Simulation summary

r2SCAN gives WC-type NbN (-1% strain applied along the [11-20] axis) a volume per atom of 10.8 Å3/atom. When unstrained NbN (P-6m2) is measured, the volume is 10.44 Å³/atom (diffraction). PET-MAD-S 1.6 (machine-learned potential) gives cassiterite (SnO2) (-0.5% strain applied along the [001] axis) a volume per atom of 12.1 Å3/atom. Measurements on unstrained SnO2 (P42/mnm) find a volume of 11.97 Å³/atom (diffraction). PBEsol gives HfPt2Sn [No. 225] a volume per atom of 17.7 Å3/atom. r2SCAN gives antifluorite K2Te a volume per atom of 45.7 Å3/atom. In the lab, it shows a volume of 46.50 Å³/atom (diffraction). SCAN gives antifluorite Li2S [No. 225] a volume per atom of 15.4 Å3/atom. Measurements on it find a volume of 15.62 Å³/atom (diffraction). LDA gives AlSb a volume per atom of 28.8 Å3/atom. Experiment gives it a volume of 28.86 Å³/atom (diffraction). Stillinger-Weber (force field) predicts that zinc-blende CdSe [No. 216] ((111) in-plane biaxial strain of +1.6%) has a volume per atom of 28.3 Å3/atom. Experiment gives unstrained CdSe (P63mc) a volume of 28.05 Å³/atom (diffraction). PBEsol predicts that B2NP [No. 156] ((0001) in-plane biaxial strain of -1.5%) has a volume per atom of 8.5 Å3/atom. PBEsol predicts that AlPO4 [No. 82] (at 8 gigapascals) has a volume per atom of 11.6 Å3/atom. In experiments on AlPO4 (P3121) at ambient pressure, the volume is 12.86 Å³/atom (diffraction). PBE gives In2PN [No. 160] a volume per atom of 20.9 Å3/atom. rSCAN predicts that VFeBi [No. 216] has a volume per atom of 17.1 Å3/atom. r2SCAN gives PbTiO3 [P4mm] (at 12 GPa) a volume per atom of 11.6 Å3/atom. Experiment gives PbTiO3 (P4mm) at ambient pressure a volume of 12.63 Å³/atom (diffraction). PBE predicts that face-centered tetragonal In (at 1.5 gigapascals) has a volume per atom of 26.5 Å3/atom. In experiments on In (I4/mmm) at ambient pressure, the volume is 25.49 Å³/atom (diffraction). PET-MAD-S 1.6 (machine-learned potential) predicts that zinc-blende BeTe ((110) in-plane biaxial strain of +2.4%) has a volume per atom of 23.5 Å3/atom. PBEsol predicts that GaAlN2 [No. 160] (at 4.5 gigapascals) has a volume per atom of 10.7 Å3/atom. PW91 gives 2H-Si ((0001) in-plane biaxial strain of +3%) a volume per atom of 21.9 Å3/atom. In the lab, unstrained Si (Fd-3m) shows a volume of 20.02 Å³/atom (diffraction).